Simulation summary

At the rVV10 level, Ga4Al2P3As3 (P-4m2) (+4.5% uniaxial strain along [100], other dimensions held) shows a theoretical E_g of 0.8 eV.
At the HSEsol level, Hg₃La₂Sr (P4/mmm) shows a theoretical E_g of 0.0 eV.
At the r²SCAN+SOC level, Pt₃Pd (I4/mmm) (keeping the PdCu₃ lattice) shows a theoretical E_g of 0.0 eV.
According to GW (G0W0 from PBE), AgScO₂ (P6₃/mmc) has a theoretical E_g of 3.5 eV. Experiment gives AgScO2 (R-3m) an optical gap of 3.8 eV (powder, diffuse reflectance).
According to GW (G0W0 from PBEsol), AgHS (Aem2) (-1.5% biaxial strain in the (100) plane) has a theoretical E_g of 3.1 eV.
According to B3LYP, ZnMgS₂ (P3m1) (at a pressure of 8 GPa) has a theoretical E_g of 4.4 eV.
At the HSE03 level, AlBaBO₃F₂ (P6₃/m) shows a theoretical E_g of 8.0 eV. Measurements on AlBaBO3F2 (P-62c) find an optical gap of 7.52 eV (UV absorption edge).
At the GGA-PBEsol level, ZrRb₂Cl₂Br₄ (C2/m) (+1% axial strain in the [010] direction) shows a theoretical E_g of 2.9 eV.
At the HSE level, SnZrSe₂Te₂ (C2/m) shows a theoretical E_g of 0.0 eV.
At the HSE level, AgSrSeCl (P4/nmm) (keeping the SrAgTeCl lattice) shows a theoretical E_g of 1.7 eV.
At the GGA-PBEsol level, Rb2LiScCl6 (Fm-3m) shows a theoretical E_g of 3.8 eV.
According to HSE, Ba₂H₃Br (P3̄m1) has a theoretical E_g of 3.1 eV.
At the GGA-PBEsol level, Nb₃Zr₃N₄ (R32) (keeping the Zr₃Mo₃N₄ lattice) shows a theoretical E_g of 0.0 eV.
According to r²SCAN+SOC, Cu2ZnSnSe3Te (Cm) (-2.4% biaxial strain in the (001) plane) has a theoretical E_g of 0.0 eV.
According to r²SCAN+SOC, W₃Ta₂Nb (P3̄m1) has a theoretical E_g of 0.0 eV.
At the HSEsol level, AlSc₂YN₄ (Pmmm) shows a theoretical E_g of 1.1 eV.
At the r²SCAN level, MnCoTe (F-43m) (-3% uniaxial strain along [111]) shows a theoretical E_g of 0.0 eV.
According to HSE, Ga₃AgSr₂ (P6̄m2) has a theoretical E_g of 0.0 eV.
According to HSE, ZnHg₃SeTe₃ (Cm) has a theoretical E_g of 0.2 eV.
According to DFT-LDA, AlGaN2 (P4/nmm) (4 + 4 superlattice) has a theoretical E_g of 1.4 eV.
According to HSE, In₂Cu₂AuPdZr₂ (P4̄m2) has a theoretical E_g of 0.0 eV.
According to HSE, Sc2PN (P4/mmm) (at 1.5 GPa) has a theoretical E_g of 0.0 eV.
At the HSE level, HgSrF₄ (P4/mmm) (keeping the CaHgF₄ lattice) shows a theoretical E_g of 4.5 eV.
At the HSE level, cesium triiodide (CsI₃) (R3̄m) shows a theoretical E_g of 2.7 eV. Measurements on CsI3 (Pnma) find a band gap of 1.79 eV (single crystal).